As measured, GaTe0.5Se0.5 (alloy, monoclinic, C2/m) has a band gap of 1.8 eV (nanostructure, photoluminescence).
Task: estimate the HSE06@PBE result for Ga2TeSe (space group R3m) (at 2 GPa).
Answer: computed energy gap 0.64 eV

Task: estimate the HSE06@PBE result for WNa2S4 (space group Fd-3m).
Answer: computed energy gap 2.77 eV

Q: What does DFT (r2SCAN) give for sinoite (Si2N2O) (+1% biaxial strain in the (100) plane)?
A: The computed energy gap is 5.50 eV.

Q: What does WC give for CoPtB2 (space group Pmn2_1)?
A: The computed energy gap is 0.00 eV.

Task: estimate the PBE0@PBE result for HfZrW2N4O4 (space group Cm).
Answer: computed energy gap 3.02 eV

Task: estimate the DFT (PBEsol) result for WTa3Hf2C6 (space group Cm) (+1% biaxial strain in the (001) plane).
Answer: computed energy gap 0.00 eV

In the lab, Ga2O3 (C2/m) shows a band gap of 4.9 eV (bulk).
Q: What does HSE06@PBE give for beta-Ga2O3 (space group C2/m)?
A: The computed energy gap is 4.02 eV.

Task: estimate the optB88-vdW result for a free-standing 2D crystal of NbSe2 (+1.5% uniaxial strain in its plane, at right angles to a shortest lattice vector, other dimensions held).
Answer: computed energy gap 0.00 eV

Task: estimate the TPSS result for GeSi9C2 (space group Cm) (+3% biaxial strain in the (010) plane).
Answer: computed energy gap 0.00 eV

Task: estimate the HSEsol result for HfSnPtSe6 (space group P3m1) (remark: doubtful: the step to a band edge, which was taken from another method's bands, may not hold here).
Answer: computed energy gap 0.23 eV

Q: What does hybrid DFT (HSE06) give for Mg5ZnO6 (space group P2/m) (+0.75% shear strain between [001] and [100])?
A: The computed energy gap is 5.19 eV.

Task: estimate the HSE06@PBE result for AlGaN2 (space group P3m1) (P3m1 order with 17% unlike pairs).
Answer: computed energy gap 3.94 eV